Simulation summary

[r2SCAN] HfNbCN (R3m, no. 160), +3% strain applied along the [1-100] axis: mean transverse strain = -0.695 %
[PBE] HfSeTe, 2D form, under an in-plane biaxial strain of +2.4%: energy relative to the unstrained cell = 6.691 meV/atom, mean in-plane stress, positive in tension = 1.137 N/m
[MACE-MPA-0 (machine-learned potential)] CsRbHfF6 (P3m1, no. 156), +3% strain applied along the [11-20] axis: energy relative to the unstrained cell = 1.175 meV/atom, uniaxial stress, positive in tension = 0.602 GPa
[PBEsol] Hf2Ni (I4/mcm, no. 140) (remark: doubtful): Drude plasma energy (along c) = 2.375 eV
[PBE] Cu4SiCO6 (C2, no. 5): density = 3.691 g/cm³, mean distance to the nearest neighbour = 1.606 Å, lattice constant a = 5.916 Å, lattice constant b = 11.33 Å, lattice constant c = 5.802 Å, β of the conventional cell = 115.4 °
[PBE] cubic SrTiO3 (Pm-3m, no. 221), ε_biax = +2% in the (110) plane, all other strains zero: computed smallest direct gap = 2.026 eV [expt.: unstrained SrTiO3 (cubic perovskite, Pm-3m): smallest direct gap 3.77 eV (single crystal, 300 K, spectroscopic ellipsometry)]
[GLLB-SC] GaBN2 (P-62m, no. 189), at p = 1 GPa (remark: doubtful): hole mass (harmonic mean over directions) = 1.840 m_e
[PBEsol] CdAl2O4 (Imma, no. 74): hole mass (harmonic mean over directions) = 1.134 m_e, shear modulus (Hill average) = 83.42 GPa, Young's modulus (Hill average) = 218.3 GPa, energy relative to the Cmcm structure = 103.0 meV/atom, Poisson's ratio (Hill average) = 0.309
[PBEsol] ordered YSc0.5In0.5N2 (P2/m, no. 10): hole mass (harmonic mean over directions) = 0.396 m_e, shear modulus (Hill average) = 110.6 GPa, Young's modulus (Hill average) = 275.3 GPa, Poisson's ratio (Hill average) = 0.245, longitudinal speed of sound in a polycrystal = 7.240 km/s
[PBE] PtNiCu2 (C2/m, no. 12), ε_biax = +3% in the (010) plane, all other strains zero: computed band gap = 0.0 eV
[PBE] ordered In0.5Ga0.5P0.5As0.5 (R3m, no. 160), biaxial ε_∥ = +2%, (0001) plane: energy relative to the unstrained cell = 7.699 meV/atom, mean in-plane stress, positive in tension = 2.447 GPa
[PET-MAD-S 1.6 (machine-learned potential)] normal spinel Mg2TiO4: volume = 11 Å³/atom
[LDA] ordered Mg0.5Cd0.5O (P4/mmm, no. 123): computed smallest direct gap = 1.779 eV
[r2SCAN+D3(BJ)] SnS2 (I-42d, no. 122): computed band gap = 2.2 eV [expt.: SnS2 (berndtite, P-3m1): band gap 2.1 eV]
[PET-MAD-S 1.6 (machine-learned potential)] NbSi4C5 (R3m): bulk modulus = 205 GPa
[PBEsol] Li2ScTaTe4 (P2/m, no. 10) (remark: doubtful: it includes the strain energy of another functional's geometry): formation energy = -0.8 eV/atom
[vdW-DF] TiNbRu4Al2 (P4/mmm, no. 123), biaxial ε_∥ = +1%, (001) plane: density of states within about 0.2 eV of the Fermi level = 0.664 states/eV per atom, energy relative to the unstrained cell = 3.438 meV/atom, mean in-plane stress, positive in tension = 3.457 GPa
[PBEsol] AuCu5I6 (P3m1, no. 156), biaxial ε_∥ = +2%, (11-20) plane: volume = 28 Å³/atom
[PBEsol] Ti3Co3Ge2Si (P-6, no. 174), at p = 4 GPa: density of states within about 0.2 eV of the Fermi level = 0.748 states/eV per atom
[PBEsol0] LiFeS2O8 (C2/m, no. 12), at p = 2 GPa: computed band gap = 3.7 eV
[GFN1-xTB (tight binding)] SbB7N8 (Amm2): volume = 10 Å³/atom
[HSE06@PBE] MgTe (Fm-3m): computed band gap = 1.1 eV [expt.: MgTe (phase not stated): band gap 3.6 eV]
[SevenNet-l3i5 (machine-learned potential)] LaLuAl2O6 (P4/mmm, no. 123): formation energy = -3.2 eV/atom
[r2SCAN] hexagonal La2O3 (P-3m1), +3% biaxial strain in the (0001) plane: volume = 17 Å³/atom [expt.: unstrained La2O3 (Ia-3): volume 18.62 Å³/atom (diffraction)]
[r2SCAN] TaWMo2P4 (P-6m2, no. 187) (remark: doubtful: it includes the strain energy of another functional's geometry): formation energy = -0.1 eV/atom
[r2SCAN] LaTi3Si4 (Pm), -2.4% biaxial strain in the (010) plane: longest distance from Si to its first shell of neighbours = 3.144 Å, strain normal to the (010) plane = 1.767 %
[SevenNet-l3i5 (machine-learned potential)] CsLuTi2O6 (Amm2): formation energy = -2.9 eV/atom
[MACE-MPA-0 (machine-learned potential)] Y2ScTaO7 (Cmmm, no. 65) (remark: without LO-TO splitting): highest zone-center phonon = 790 cm-1
[PBEsol] TiAl (P4/mmm), on the lattice of MnAl: resistivity times mean free path, ρλ (in the basal plane) = 6.570 10⁻¹⁶ Ω m², resistivity times mean free path, ρλ (along c) = 9.695 10⁻¹⁶ Ω m²
[r2SCAN] AuNiZn2 (Fm-3m): computed band gap = 0.0 eV
[PBE] PtPdGeSi (P21/m), +1% biaxial strain in the (001) plane: density of states within about 0.2 eV of the Fermi level = 0.275 states/eV per atom, energy relative to the unstrained cell = 1.735 meV/atom, mean in-plane stress, positive in tension = 1.849 GPa
[PBE+D3] LiH (Fm-3m): volume = 7 Å³/atom [expt.: volume 8.16 Å³/atom (diffraction)]